Task: estimate the PET-OMat-S (machine-learned potential) result for TaVSi$_{2}$Sb$_{2}$ (P4mm, tetragonal).
Answer: mean atomic volume 17.5 Å^3/atom

Q: What does SCAN+rVV10 give for zinc-blende ZnS (F-43m)?
A: The mean atomic volume is 19.2 Å^3/atom.
Experiment gives ZnS (F-43m) a volume of 19.78 Å³/atom (diffraction).